First-principles data

| Compound | Space group | System | Method | Remark | Result | measured |
|---|---|---|---|---|---|---|
| Sn2B2O5 | P1, no. 1 | - | r2SCAN meta-GGA | - | Fröhlich coupling constant α for electrons 3.24; binding energy of the electron polaron 171 meV; polaron effective mass m*p (electron) 2.7 m_e; Fröhlich electron-phonon coupling parameter for holes 5.98; mean energy of the longitudinal polar phonons 51 meV | - |
| Cu2ZnSnS4 (copper zinc tin sulphide) | I-4, no. 82 | temperature: 300 K | r2SCAN meta-GGA | - | κL along a 9.3 W m⁻¹ K⁻¹; κ_lat (b axis) 9.3 W m⁻¹ K⁻¹; LTC along the c-axis 9.6 W m⁻¹ K⁻¹ | thermal conductivity 4.72 W/(m K) (300 K), thermal conductivity 5.1 W/(m K) (single crystal, 295 K, 3-omega method) |
| Ag2Al2TeSe3 | C2 | - | r2SCAN and r2SCAN+rVV10 | signs depend on the cell's orientation | Pockels coefficient r32 2.44 pm/V; Pockels coefficient r43 2.28 pm/V; Pockels coefficient r52 1.66 pm/V; Pockels coefficient r63 1.59 pm/V; Pockels coefficient r12 -1.43 pm/V; Pockels coefficient r41 1.42 pm/V | - |
| perovskite potassium vanadium trifluoride | - | - | r2SCAN+U and HSE06 | - | wavenumber of the most intense infrared band 479 1/cm; IIR of the strongest band 771 km/mol; combined IR intensity of all vibrational modes 1061 km/mol; highest polar longitudinal optical phonon frequency 567 1/cm | - |